Calculated properties

Calculations on the (11-20) surface of 1T-PdSe2 (P-3m1) (3.8 Å film) with DFT-PBEsol (remark: doubtful) yield a work function of 4.41 eV. Experiment gives PdSe2 (puckered pentagonal layered, Pbca) a work function of 4.88 eV (film, 20 layers, Kelvin probe force microscopy).